Simulation summary

monoclinic ordered BiSbS0.5Se2.5 (space group Pm, no. 6); r²SCAN+D4 (remark: doubtful: it includes the strain energy of another functional's geometry); ΔHf: -0.35 eV per atom
rhombohedral ordered ZnS0.8Se0.2 (space group R3m, no. 160); GGA-PBEsol; ΔHf: -0.78 eV per atom
monoclinic AlCr2As (space group P21, no. 4); GGA-PBEsol; ΔHf: -0.08 eV per atom
trigonal Mg3SiGe2N6 (space group P31m, no. 157); PET-OMAD-S (machine-learned potential); ΔHf: -0.65 eV per atom
monoclinic ordered Hf0.5Ti0.5GeSi (space group C2, no. 5); GGA-PBE; ΔHf: -0.44 eV per atom
SrHfZn2Cd2Sb4 (space group P2/m); GGA-PBEsol; ΔHf: -0.21 eV per atom
rock-salt CaO (space group Fm-3m); MS2 (remark: doubtful: it includes the strain energy of another functional's geometry); ΔHf: -3.10 eV per atom [measured: formation enthalpy = -635.09 kJ/mol (lime, 298 K, calorimetry)]
tetragonal NbTaTiC3 (space group I4mm, no. 107); GGA-PBE (remark: doubtful: it includes the strain energy of another functional's geometry); ΔHf: -0.78 eV per atom
orthorhombic PtSi; GGA-PBE (remark: doubtful: it includes the strain energy of another functional's geometry); ΔHf: -0.63 eV per atom [measured: formation enthalpy = -120 kJ/mol (298.15 K)]
hexagonal AgCaP (space group P-62m, no. 189); PBE+D3(BJ) (remark: doubtful: it includes the strain energy of another functional's geometry); ΔHf: -0.84 eV per atom
Bi2Br3I3 (space group Cm), sheet, 1 layer; MACE-MPA-0+D3(BJ) (machine-learned potential); ΔHf: -0.88 eV per atom
rhombohedral Si2CGe (space group R3m, no. 160); GGA-PBE; ΔHf: 0.36 eV per atom